{"compound": "NaPt3B", "space_group": "P6/mmm", "system": "neutral B vacancy, 30-atom cell", "method": "r²SCAN", "average displacement of first-nearest-neighbor atoms away from the defect site [angstrom]": -0.040, "maximum host-atom displacement Δr_max [angstrom]": 0.117}
{"compound": "(0001) β-Ge3N4 surface", "space_group": "#176", "system": "d_slab = 7.7 Å", "method": "PBE0@PBE", "EA [eV]": 4.50}
{"compound": "(100) orthorhombic Nb1 Ti1 surface", "space_group": "#65", "system": "d_slab = 8.1 Å", "method": "rev-vdW-DF2", "remark": "doubtful: it includes the strain energy of another functional's geometry", "γ_surf [J m⁻²]": 2.16}
{"compound": "hexagonal N6 Nb5 V1", "space_group": "#174", "method": "LDA", "DOS near EF (about ±0.4 eV) [states/eV per atom]": 0.229}
{"compound": "silver subfluoride (Ag2F)", "space_group": "P-3m1", "system": "(11-20) surface, 7.4 Å film", "method": "PBE", "remark": "doubtful: it includes the strain energy of another functional's geometry", "γ_surf [J m⁻²]": 0.62}
{"compound": "rhombohedral Ge2 Si1 Sn1", "space_group": "#160", "system": "indium-on-silicon substitution (site 2 of 2), on 1 of 8 sublattice sites", "method": "LDA", "DOS near EF (about ±0.4 eV) [states/eV per atom]": 0.120}
{"compound": "4H-SiC", "space_group": "P63mc", "system": "neutral Si-on-C antisite (site 1 of 2), 32-atom cell, C-rich", "method": "PBE+D3", "remark": "doubtful: it includes the strain energy of another functional's geometry", "ΔEf [eV]": 5.51}
{"compound": "orthorhombic Mg4 O5 Zn1", "space_group": "#71", "method": "PBEsol", "K0 [GPa]": 163}
{"compound": "cubic Ga4 Mn1", "space_group": "#229", "method": "PBEsol", "cell parameter a [angstrom]": 5.518, "lab value": "a = 5.596 Å (cubic PtHg4 type, 300 K, powder X-ray diffraction)"}
{"compound": "monoclinic Al1 As1 Ga4 Sb4", "space_group": "#8", "method": "PBEsol", "formation energy per atom [eV atom⁻¹]": -0.14}
{"compound": "(010) monoclinic Al2 As1 Sb1 surface", "space_group": "#8", "system": "d_slab = 10.6 Å", "method": "LDA", "workfunction [eV]": 4.40}
{"compound": "In2NP", "space_group": "P3m1", "system": "(11-20) surface, 3.9 Å film", "method": "HSE03", "ionisation energy [eV]": 5.80}
{"compound": "monoclinic As4 Ga5 Sb1", "space_group": "#8", "method": "PBEsol", "cell parameter a [angstrom]": 13.47, "unit cell dimension b [angstrom]": 4.067, "cell parameter along the c axis [angstrom]": 9.956}
{"compound": "orthorhombic Al3 In2 P5", "space_group": "#44", "method": "PBEsol", "volume [Å3/atom]": 22.2}
{"compound": "trigonal Mg1 O2 Zn1", "space_group": "#156", "system": "copper-on-magnesium substitution (site 1 of 3), on 1 of 9 sublattice sites", "method": "HSEsol", "remark": "doubtful", "computed widest band gap in the vicinity of the Fermi level [eV]": 2.729, "lab value": "Mg1 O2 Zn1 (alloy, P63mc): band gap 4.5 eV (film)"}
{"compound": "(110) chalcopyrite ZnSnSb2 surface", "system": "d_slab = 8.8 Å", "method": "PBE", "remark": "doubtful: it includes the strain energy of another functional's geometry", "γ_surf [J m⁻²]": 0.43}